1. NiPdPt2V2 (Pmm2, No. 25): SevenNet-0 (machine-learned potential) (remark: doubtful: it relaxed to a cell whose proportions differ from the given one's by over 8%) aggregate shear-wave velocity V_S 1.901 km/s, θ_D from the mean sound velocity 267.1 K
2. PTeTi (Immm, No. 71): PET-OMat-S (machine-learned potential) formation energy per atom -0.70 eV atom⁻¹
3. Hf2Mo3Cr (R-3m): DFT-r2SCAN cell volume per atom 17.1 A^3/atom
4. BaCdGaMg2 (I4mm, No. 107): DFT-HSE06 calculated band gap E_g 0.00 eV
5. CdSe3TeZn3 (Pmm2, No. 25): DFT-r2SCAN calculated E_g^dir 1.304 eV
6. Ru2VZn (P4/mmm, No. 123), at 12 GPa: DFT-PBEsol D(E) averaged from about 0.2 eV below to about 0.2 eV above E_F 0.642 states/eV per atom, mean magnitude of the group velocity on the Fermi surface 3.653 10⁵ m/s
7. HfIr6Sc4Ti (C2/m, No. 12), +1% biaxial strain in the (100) plane: DFT-HSE06 D(E) averaged from about 0.4 eV below to about 0.4 eV above E_F 0.254 states/eV per atom, total energy per atom referenced to zero strain 3.644 meV atom⁻¹, direction-averaged in-plane stress σ_ip (positive for tension) 3.567 GPa
8. AlNaS2 (R-3m, No. 166): PBEsol on HSE06 bands + SOC isotropic average of the electron mobility at T = 300 K 93.96 cm²/Vs, μ_e,ab (300 K) 114.0 cm²/Vs, μ_e along c at 300 K 53.98 cm²/Vs
9. CaMnRhSi2 (I-4m2, No. 119): MACE-MPA-0 (machine-learned potential) cell volume per atom 16.8 A^3/atom
10. GeSc2Se6Si (R3, No. 146), -1.5% biaxial strain in the (0001) plane: HSE06+D3(BJ) min. optical phonon freq. at Γ (imag. as negative) 84.62 cm⁻¹
11. LiPd5 (Cmmm, No. 65): DFT-HSE06 D(E) averaged from about 0.2 eV below to about 0.2 eV above E_F 0.727 states/eV per atom
12. CCuNS (P63mc, No. 186): DFT-r2SCAN cell volume per atom 17.0 A^3/atom [experimental value: CCuNS (Pbca): volume 16.53 Å³/atom (diffraction)]
13. AgCuSnZr (F-43m, No. 216): DFT-PBEsol formation energy per atom -0.11 eV atom⁻¹
14. Li2SnO3 (lithium metastannate) (Cmmm, No. 65), +2.4% uniaxial strain along [100], other dimensions held: DFT-HSE06 min. optical phonon freq. at Γ (imag. as negative) 232.1 cm⁻¹
15. NiGa2O4 (nickel gallium oxide) (P-3m1, No. 164): rVV10 min. optical phonon freq. at Γ (imag. as negative) 75.12 cm⁻¹
16. CsGeI6Sb (P312, No. 149): DFT-HSE06 cell volume per atom 51.0 A^3/atom
17. GeSi3 (Fm-3m, No. 225): DFT-r2SCAN (remark: doubtful: the k-mesh, or the interpolation on it, may be too coarse) D(E) averaged from about 0.2 eV below to about 0.2 eV above E_F 0.434 states/eV per atom, mean magnitude of the group velocity on the Fermi surface 15.28 10⁵ m/s
18. ZnGeP2 (ZGP) (Pna21, No. 33): DFT-HSE06 calculated band gap E_g 1.74 eV [experimental value: ZnGeP2 (I-42d): band gap 2.2 eV]
19. CsCl-type AlSc: DFT-r2SCAN bulk modulus K 82 GPa
20. ZnTlAlSe3Te (P1): GW (G0W0 from r2SCAN) calculated band gap E_g 1.58 eV
21. In4GaAl3As8 (I-4m2): HISS+SOC calculated band gap E_g 1.42 eV
22. BaIn2P2 (R-3m, No. 166): DFT-PBEsol G_Hill 32.53 GPa, VRH Young's modulus 81.03 GPa, elastic constant C11 101.7 GPa, elastic constant C12 23.57 GPa, elastic constant C13 31.72 GPa, elastic constant C33 100.3 GPa
23. Zn2AgGa (P4/mmm): DFT-HSE06 (remark: doubtful: it includes the strain energy of another functional's geometry) formation energy per atom 0.04 eV atom⁻¹
24. CuSi2Ta (P4/nmm, No. 129): DFT-r2SCAN (remark: without LO-TO splitting) top zone-centre optical mode 384 cm⁻¹
25. MgNiP (I4/mmm, No. 139): DFT-PBEsol formation energy per atom -0.62 eV atom⁻¹
26. Ga2IrLaRu (I-4m2, No. 119): PET-OMat-S (machine-learned potential) cell volume per atom 19.2 A^3/atom
27. Ga2Te2Se (I41md): PET-OMat-S (machine-learned potential) (remark: doubtful: the cell is unstable against strain in DFT) elastic constant C44 14.01 GPa, VRH Poisson's ratio 0.238, polycrystalline P-wave velocity 2.947 km/s, aggregate shear-wave velocity V_S 1.728 km/s, θ_D from the mean sound velocity 172.4 K
28. PdSiSn2Sr (I4mm, No. 107): DFT-HSE06 min. optical phonon freq. at Γ (imag. as negative) 91.21 cm⁻¹
29. tetragonal yttrium oxide fluoride (P4/nmm, No. 129): DFT-r2SCAN static dielectric constant 13.6
30. Au4CuMn (P2/m, No. 10): PBEsol+SOC D(E) averaged from about 0.4 eV below to about 0.4 eV above E_F 0.403 states/eV per atom, largest local spin magnetic moment μ_spin 3.891 μ_B, largest single-atom μ_orb (magnitude) 0.016 μ_B
31. InGa5AlP7 (R3m): DFT-PBEsol cell volume per atom 20.9 A^3/atom
32. rock salt cadmium(II) selenide, +2% biaxial strain in the (001) plane, other dimensions held: DFT-PBEsol (remark: without LO-TO splitting) top zone-centre optical mode 103 cm⁻¹ [experimental value: unstrained CdSe (P63mc): zone-centre TO phonon 170 cm⁻¹]